## trigonal Ge5Sn7 (P3m1)
PET-OMAD-S (machine-learned potential) results
G_Hill: 20.08 GPa
Young's modulus (Voigt–Reuss–Hill average): 52.53 GPa
C11: 72.36 GPa
C12: 31.74 GPa
C13: 28.34 GPa
C33: 89.98 GPa

## In5BN6 (P31m)
PET-OMat-S+D3(BJ) (machine-learned potential) results
G_Hill: 64.75 GPa
Young's modulus (Voigt–Reuss–Hill average): 169.3 GPa
C11: 230.1 GPa
C12: 113.8 GPa
C13: 91.06 GPa
C33: 263.9 GPa

## monoclinic HfSnGeSiS8 (P2)
MACE-MPA-0 (machine-learned potential) results
G_Hill: 13.06 GPa
Young's modulus (Voigt–Reuss–Hill average): 34.26 GPa

## fcc Ti
spline MEAM (force field) results
G_Hill: 40.16 GPa
Young's modulus (Voigt–Reuss–Hill average): 106.1 GPa
ΔE vs. HCP: 38.72 meV/atom
polycrystalline Poisson's ratio ν (Hill average): 0.321
longitudinal wave speed c_L in a polycrystal: 5.842 km s⁻¹
transverse acoustic velocity v_T in polycrystalline form: 3.001 km s⁻¹
expt.: Ti (P63/mmc): Young's modulus 120 GPa (polycrystal, 99.4 wt.% purity), Poisson's ratio 0.34 (>99% purity), longitudinal speed of sound 6260 m/s (293 K), transverse speed of sound 3182 m/s (293 K); Ti (α (hcp), P63/mmc): shear modulus 45.6 GPa (293 K)

## rocksalt MgSe (Fm-3m)
DFT-r2SCAN results
G_Hill: 46.96 GPa
Young's modulus (Voigt–Reuss–Hill average): 114.2 GPa
C11: 126.0 GPa
C12: 37.60 GPa
C44: 48.90 GPa

## hexagonal K3P (P63/mmc), at the lattice parameters of K3As
DFT-PBE results
G_Hill: 3.25 GPa
Young's modulus (Voigt–Reuss–Hill average): 8.84 GPa
C11: 14.81 GPa
C12: 12.40 GPa
C13: 3.50 GPa
C33: 25.57 GPa

## rock-salt InN (Fm-3m)
DFT-PBEsol results
G_Hill: 104.8 GPa
Young's modulus (Voigt–Reuss–Hill average): 263.2 GPa
C11: 287.9 GPa
C12: 124.9 GPa
C44: 124.1 GPa

## Sr2RuNbO6 (C2/m)
MACE-MPA-0 (machine-learned potential) results
G_Hill: 46.73 GPa
Young's modulus (Voigt–Reuss–Hill average): 127.2 GPa
polycrystalline Poisson's ratio ν (Hill average): 0.361
longitudinal wave speed c_L in a polycrystal: 6.032 km s⁻¹
transverse acoustic velocity v_T in polycrystalline form: 2.811 km s⁻¹
Debye temperature (elastic): 400.2 K

## hexagonal SrReH9 (P63/mmc)
PET-OMat-S+D3(BJ) (machine-learned potential) results
G_Hill: 30.34 GPa
Young's modulus (Voigt–Reuss–Hill average): 71.71 GPa
C11: 84.36 GPa
C12: 2.91 GPa
C13: 19.70 GPa
C33: 86.57 GPa

## rock-salt TaC (Fm-3m)
PET-OMAD-S (machine-learned potential) results
G_Hill: 156.7 GPa
Young's modulus (Voigt–Reuss–Hill average): 401.8 GPa
C11: 664.5 GPa
C12: 128.7 GPa
C44: 107.8 GPa
polycrystalline Poisson's ratio ν (Hill average): 0.282
expt.: shear modulus 220 GPa (B1, 300 K), Young's modulus 560 GPa, C11 550 GPa (B1, single crystal, neutron data), C12 150 GPa (B1, single crystal, neutron data), C44 190 GPa (B1, single crystal, neutron data), Poisson's ratio 0.24 (298 K)

## cubic Cu3Si4O12 (Im-3)
SevenNet-l3i5 (machine-learned potential) results
G_Hill: 139.1 GPa
Young's modulus (Voigt–Reuss–Hill average): 345.8 GPa
C11: 395.6 GPa
C12: 138.0 GPa
C44: 146.5 GPa
polycrystalline Poisson's ratio ν (Hill average): 0.243

## La5Sn3 (P63/mcm)
PET-OMat-S (machine-learned potential) results
G_Hill: 22.55 GPa
Young's modulus (Voigt–Reuss–Hill average): 57.41 GPa
C11: 83.76 GPa
C12: 33.25 GPa
C13: 27.67 GPa
C33: 49.70 GPa

## Si-III
modified Tersoff (force field) results
G_Hill: 19.26 GPa
Young's modulus (Voigt–Reuss–Hill average): 54.19 GPa
ΔE vs. the cubic diamond phase: 212.5 meV/atom
polycrystalline Poisson's ratio ν (Hill average): 0.406
theoretical Vickers hardness (H_v, empirical model): 2.909 GPa
longitudinal wave speed c_L in a polycrystal: 6.891 km s⁻¹
expt.: Si (Fd-3m): shear modulus 66.2 GPa, Young's modulus 169 GPa (along cantilever length), Poisson's ratio 0.223 (isotropic average of measured elastic constants), longitudinal speed of sound 8430 m/s; Si (cubic, Fd-3m): Knoop hardness 1150 kgf/mm², or 11.28 GPa (298 K)

## cubic SrSnO3 (Pm-3m), at the lattice parameters of SrTiO3
WC results
G_Hill: 128.2 GPa
Young's modulus (Voigt–Reuss–Hill average): 332.8 GPa
C11: 528.5 GPa
C12: 148.1 GPa
C44: 97.90 GPa

## cubic NbGe (Fm-3m)
PET-MAD-S 1.6 (machine-learned potential) results
G_Hill: 38.45 GPa
Young's modulus (Voigt–Reuss–Hill average): 104.5 GPa
C11: 324.3 GPa
C12: 23.28 GPa
C44: 7.55 GPa
polycrystalline Poisson's ratio ν (Hill average): 0.359

## hexagonal HfTi5N6 (P-6m2)
MACE-MPA-0 (machine-learned potential) results
G_Hill: 173.0 GPa
Young's modulus (Voigt–Reuss–Hill average): 426.3 GPa
C11: 547.6 GPa
C12: 152.6 GPa
C13: 109.7 GPa
C33: 550.2 GPa

## wurtzite AlAs
GFN1-xTB (tight binding) results
G_Hill: 27.41 GPa
Young's modulus (Voigt–Reuss–Hill average): 72.37 GPa
total energy per atom referenced to the zinc-blende (B3) structure: 0.03 meV/atom
expt.: AlAs (F-43m): shear modulus 44 GPa, Young's modulus 116 GPa

## tetragonal Ag6InSi (P4/mmm)
PET-OMAD-S (machine-learned potential) results
G_Hill: 21.06 GPa
Young's modulus (Voigt–Reuss–Hill average): 59.18 GPa
C11: 119.0 GPa
C12: 95.58 GPa
C13: 96.44 GPa
C33: 120.8 GPa

## wurtzite AlN (P63mc)
DFT-PBE results
G_Hill: 119.0 GPa
Young's modulus (Voigt–Reuss–Hill average): 296.6 GPa
total energy with respect to the NaCl-type structure: -163.9 meV/atom
polycrystalline Poisson's ratio ν (Hill average): 0.246
theoretical Vickers hardness (H_v, empirical model): 17.97 GPa
expt.: shear modulus 130 GPa, Young's modulus 320 GPa (ceramic), Poisson's ratio 0.24 (ceramic, 298 K, hot-pressed), Knoop hardness 1200 kgf/mm², or 11.77 GPa (ceramic, 100 g load)

## tetragonal InAl2 (I4/mmm)
PET-OMAD-S (machine-learned potential) results
G_Hill: 10.87 GPa
Young's modulus (Voigt–Reuss–Hill average): 30.66 GPa
C11: 87.33 GPa
C12: 42.65 GPa
C13: 47.49 GPa
C33: 65.70 GPa

## orthorhombic Sr2BiTaO6 (Amm2)
MACE-MPA-0 (machine-learned potential) results
G_Hill: 10.87 GPa
Young's modulus (Voigt–Reuss–Hill average): 29.96 GPa
polycrystalline Poisson's ratio ν (Hill average): 0.378
longitudinal wave speed c_L in a polycrystal: 3.504 km s⁻¹
transverse acoustic velocity v_T in polycrystalline form: 1.552 km s⁻¹
Debye temperature (elastic): 180.0 K

## wurtzite SiC, wurtzite-type initial configuration
PBE+D3 results
G_Hill: 193.0 GPa
Young's modulus (Voigt–Reuss–Hill average): 447.3 GPa
C11: 512.1 GPa
C12: 101.9 GPa
C13: 47.37 GPa
expt.: SiC (phase not stated): Young's modulus 410 GPa (ceramic, 293 K); SiC (α, P63mc): shear modulus 200 GPa

## rhombohedral ZrSiC2 (R3m)
PET-OMat-S (machine-learned potential) results
G_Hill: 54.56 GPa
Young's modulus (Voigt–Reuss–Hill average): 146.3 GPa
C11: 262.6 GPa
C12: 83.28 GPa
C13: 89.80 GPa
C33: 334.8 GPa

## ZnSe
PBE+U results
G_Hill: 27.96 GPa
Young's modulus (Voigt–Reuss–Hill average): 72.11 GPa
C11: 101.5 GPa
C12: 25.44 GPa
C13: 45.17 GPa
C33: 80.07 GPa
expt.: shear modulus 29.1 GPa, Young's modulus 69 GPa, C11 80.96 GPa (single crystal), C12 49.8 GPa (cubic)

## orthorhombic HfTa3O8 (Cmmm)
SevenNet-l3i5 (machine-learned potential) results
G_Hill: 31.93 GPa
Young's modulus (Voigt–Reuss–Hill average): 91.86 GPa

## tetragonal Hf2SnSiO8 (I-4m2)
MACE-MPA-0 (machine-learned potential) results
G_Hill: 52.61 GPa
Young's modulus (Voigt–Reuss–Hill average): 145.0 GPa
C11: 312.4 GPa
C12: 108.7 GPa
C13: 138.1 GPa
C33: 417.7 GPa

## NaSn3 (Pm-3m)
PET-MAD-S 1.6 (machine-learned potential) results
G_Hill: 16.45 GPa
Young's modulus (Voigt–Reuss–Hill average): 43.40 GPa
C11: 58.27 GPa
C12: 31.02 GPa
C44: 18.64 GPa
polycrystalline Poisson's ratio ν (Hill average): 0.320

## PbSnTe2 (P4/mmm)
PET-OMat-S (machine-learned potential) results
G_Hill: 19.25 GPa
Young's modulus (Voigt–Reuss–Hill average): 49.39 GPa
C11: 62.63 GPa
C12: 42.70 GPa
C13: 7.98 GPa
C33: 98.56 GPa

## ScVCl8 (P2)
PBE+D3(BJ) results
G_Hill: 5.28 GPa
Young's modulus (Voigt–Reuss–Hill average): 14.03 GPa

## AsF5 (I4/m)
PET-OMat-S+D3(BJ) (machine-learned potential) results
G_Hill: 12.99 GPa
Young's modulus (Voigt–Reuss–Hill average): 31.74 GPa
C11: 12.25 GPa
C12: 8.05 GPa
C13: 4.83 GPa
C33: 192.5 GPa

## trigonal Sn3Pb3Si2 (P3m1)
PET-OMAD-S (machine-learned potential) results
G_Hill: 15.44 GPa
Young's modulus (Voigt–Reuss–Hill average): 41.05 GPa
C11: 60.89 GPa
C12: 29.69 GPa
C13: 26.54 GPa
C33: 74.04 GPa

## zincblende BP
DFT-PBE results
G_Hill: 162.2 GPa
Young's modulus (Voigt–Reuss–Hill average): 364.6 GPa
C11: 339.7 GPa
C12: 72.77 GPa
C44: 184.7 GPa
expt.: shear modulus 136 GPa, Young's modulus 324 GPa, C11 315 GPa (293 K), C12 100 GPa (293 K), C44 190 GPa (single crystal, picosecond interferometry at room temperature)